Crystal  Space group  Case  Method  Remark  Result  measured
O4PV  Cmmm  -  DFT (PBEsol)  not the ground state; doubtful  maximum site-projected spin moment 0.921 μ_B  O4PV (Cmcm): ordered moment = 0.8 μB (for V, at 2 K, by neutron diffraction, on a powder)
MnO6Ru2  R-3m  -  DFT (r2SCAN)  -  maximum site-projected spin moment 4.580 μ_B  -
Mn3O6W  P-1  -  PBE+U  -  maximum site-projected spin moment 4.610 μ_B  Mn3O6W (Ni3TeO6-type, R3): ordered moment = 4.2 μB (for Mn, 5 K, neutron powder diffraction)
B4Li6MnO10  P-1  -  PBE+U  -  maximum site-projected spin moment 4.630 μ_B  -
AlGeMnO4  Pnma  -  DFT (r2SCAN)  -  maximum site-projected spin moment 4.460 μ_B  -
Mg2GdPtCd2  P-62m  -  PBE+U  -  maximum site-projected spin moment 6.970 μ_B  -
BaCoOS  Cmcm  (100) in-plane biaxial strain of -1%  PBEsol+U  -  maximum site-projected spin moment 2.615 μ_B  unstrained BaCoOS (orthorhombic, BaZnSO type, Cmcm): ordered moment = 2.75 μB (for Co, neutron powder diffraction)
O4TiV  Cmmm  (100) in-plane biaxial strain of +0.8%  PBE+U  -  maximum site-projected spin moment 0.984 μ_B  -
SiTi9V4  P63/mmc  -  DFT (PBE)  -  maximum site-projected spin moment 0.000 μ_B  -
lithium vanadium pyrophosphate  P21  -  PBE+U  -  maximum site-projected spin moment 1.900 μ_B  -
Al2FeRu  P4/mmm  -  DFT (PBE)  doubtful  maximum site-projected spin moment 0.873 μ_B  -
As2NiO6  P-31m  -  DFT (PBE)  -  maximum site-projected spin moment 1.635 μ_B  ordered moment = 2.11 μB (for Ni, neutron powder diffraction)
O8Ti3V  Cm  (001) in-plane biaxial strain of -1%  DFT (PBEsol)  -  maximum site-projected spin moment 0.652 μ_B; strain energy 2.670 meV atom⁻¹; ⟨σ∥⟩ (tension positive) -3.694 GPa  -
CoBr2  -  sheet  DFT (LDA)  -  maximum site-projected spin moment 2.274 μ_B  -
Sc6Cr16Au7  Fm-3m  -  DFT (PBE)  -  maximum site-projected spin moment 3.060 μ_B  -
Ba2FeMnO5  Fmmm  -  PBE+U  -  maximum site-projected spin moment 4.120 μ_B  -